DFT results

BaFeSeO₆ (P312) (in the BaFeTeO₆ lattice) was studied in HSE06, where its calculated bandgap energy equals 2.5 eV. In experiments on PbHfO3 (perovskite, Pbam), the band gap is 3.4 eV (optical measurement). cubic lead hafnate (Pm-3m) was studied in HSE06, where its calculated bandgap energy equals 3.5 eV.